First-principles data

formula, space group, system, observed, method, remark, result
Sc2RuIr, Cmmm, -, -, PBEsol+DMFT, -, largest lasting magnetic moment of any d shell in the paramagnetic regime 0.056 μ_B; largest equal-time local magnetic moment of any d shell 1.421 μ_B; quasiparticle mass enhancement 1/Z 1.042
triclinic SnAgCuBaS3Se, No. 1, -, -, PET-MAD-S 1.6 (machine-learned potential), doubtful: the cell and its end members may not have kept one structure, mixing energy relative to BaAg2SnS3Se and BaCu2SnS3Se in the P1 structure 4.074 meV/atom
MgHg2Cd2S5, Imm2, -, -, hybrid DFT (HSE06), -, average volume per atom 25.1 Å3/atom
trigonal GeSiC, No. 156, at p = 1.5 GPa, -, HSE12s+SOC, -, calculated bandgap 0.00 eV
HfRuCoAl, F-43m, -, -, DFT (r2SCAN), -, mean density of states in a window of roughly ±0.2 eV centred on EF 0.057 states/eV per atom; Hill-averaged shear modulus GH 119.9 GPa; VRH Young's modulus 301.1 GPa; C11 377.1 GPa; C12 119.4 GPa; C44 114.3 GPa
tetragonal PdRu4Si5, No. 123, -, -, DFT-PBEsol, -, C33 360.7 GPa; C44 78.68 GPa; isotropic Poisson ratio (VRH) 0.326; longitudinal sound velocity vl (polycrystalline) 6.681 km s⁻¹; S-wave velocity of the polycrystalline material 3.398 km s⁻¹; Debye characteristic temperature from elastic data 487.1 K
orthorhombic BiAuOTe, No. 67, -, -, hybrid DFT (HSE06), -, enthalpy of formation -0.48 eV/atom
monoclinic Zn5CdSSe5, No. 8, -, -, AM05, -, average volume per atom 22.9 Å3/atom
rhombohedral Ti3Ta2Ge, No. 166, -, -, hybrid DFT (HSE06), -, mean density of states in a window of roughly ±0.2 eV centred on EF 0.989 states/eV per atom
TiPtTe4, P-3m1, -, -, OFR2, doubtful: it includes the strain energy of another functional's geometry, enthalpy of formation -0.59 eV/atom
Sc2AuAg, P4/mmm, -, -, MACE-MPA-0 (machine-learned potential), without LO-TO splitting, top zone-centre optical mode 188 cm⁻¹
α-Co, No. 194, -, volume 11.07 Å³/atom (diffraction), hybrid DFT (HSE06), doubtful: it relaxed to a cell whose proportions differ from the given one's by over 8%, average volume per atom 12.0 Å3/atom
trigonal PtTiS2Se2, No. 156, -, -, optB88-vdW, -, lowest optical-branch frequency at the BZ center (negative for an imaginary mode) 35.76 cm⁻¹
rhombohedral GaB3As4, No. 160, at p = 10 GPa, -, HSE12, doubtful, calculated smallest direct gap 1.697 eV
tetragonal GaAl2CaSi, No. 107, same cell size and shape as BaAl2GaSi, -, LDA+U, -, mean density of states in a window of roughly ±0.2 eV centred on EF 0.400 states/eV per atom
orthorhombic AuRb2Br3Cl, No. 38, -, -, DFT (r2SCAN), -, enthalpy of formation -1.38 eV/atom
wurtzite MgSe, No. 186, "(11-20)-plane biaxial strain: +1.5%, cell clamped out of plane", "unstrained MgSe (rock salt, Fm-3m): electronic permittivity 5.9, refractive index 2.44 (at 589 nm)", DFT (r2SCAN), -, "lowest optical-branch frequency at the BZ center (negative for an imaginary mode) 61.80 cm⁻¹; orientationally averaged electronic relative permittivity εr,∞ 4.230; static refractive index n(0) averaged over directions 2.057"
tetragonal NiPd5, No. 123, -, -, PET-OMat-S (machine-learned potential), -, enthalpy of formation 0.00 eV/atom
trigonal MgLiNaTe2, No. 156, -, -, PET-MAD-S 1.6 (machine-learned potential), -, bulk modulus B 23 GPa
tetragonal GeSi2, No. 141, "(001) biaxial strain, ε = +1.6%", -, Tersoff (force field), -, E_strain 4.841 meV/atom; mean in-plane normal stress in the tension-positive convention 2.293 GPa
tetragonal ordered ZrSiSe0.75S0.25, No. 107, -, -, DFT (LDA), -, average volume per atom 17.3 Å3/atom
hexagonal TiSc7, No. 187, -, -, DFT (LDA), -, average volume per atom 21.5 Å3/atom
monoclinic ordered Sn0.25Ge0.75S0.5Se1.5, No. 6, -, -, r2SCAN+D3(BJ), -, lowest optical-branch frequency at the BZ center (negative for an imaginary mode) 23.58 cm⁻¹
Hf3Te2, I4/mmm, +1.5% uniaxial strain along [100], -, rev-vdW-DF2, -, average volume per atom 25.4 Å3/atom
monoclinic ordered Hg0.25Zn0.5Cd0.25S0.25Se0.75, No. 8, "(001) biaxial strain, ε = -1.5%", -, Stillinger-Weber (force field), -, average volume per atom 24.1 Å3/atom
hexagonal AgRbTe, No. 187, -, -, PET-MAD-S 1.6 (machine-learned potential), -, Hill-averaged shear modulus GH 14.37 GPa; VRH Young's modulus 36.62 GPa; C11 66.94 GPa; C12 31.00 GPa; C13 10.42 GPa; C33 31.71 GPa
hexagonal SnHf4C2Se, No. 187, -, -, DFT (r2SCAN), doubtful, phonon contribution to the c-axis resistivity at room temperature 80.04 μΩ-cm
orthorhombic ordered Ge0.25Si0.75, No. 63, -, -, DFT-PBEsol, -, average volume per atom 20.6 Å3/atom
AgCuZnPbTe4, I-4, -, -, DFT (r2SCAN), "metallic, and in good metals electrons carry most of the heat; the lattice part leaves out scattering by electrons, so may be too high", "lowest optical-branch frequency at the BZ center (negative for an imaginary mode) 38.01 cm⁻¹; orientation-averaged phonon thermal conductivity at room temperature 3.371 W m⁻¹ K⁻¹; in-plane (⊥ c) lattice thermal conductivity at room temperature 3.517 W m⁻¹ K⁻¹; phonon thermal conductivity along the c-axis at room temperature 3.079 W m⁻¹ K⁻¹; mean phonon thermal conductivity κph at room temperature, excluding phonon-isotope scattering 3.393 W m⁻¹ K⁻¹"
L12 Ni3Si, -, +4.5% shear deformation between [110] and [001], -, MACE-MPA-0 (machine-learned potential), -, lowest optical-branch frequency at the BZ center (negative for an imaginary mode) 156.2 cm⁻¹
Ba2AlTaO6, Fm-3m, -, -, PET-OMat-S (machine-learned potential), -, bulk modulus B 162 GPa
cubic SnCoLa3, No. 221, "(111) biaxial strain, ε = -0.8%", -, hybrid DFT (HSE06), without LO-TO splitting, top zone-centre optical mode 129 cm⁻¹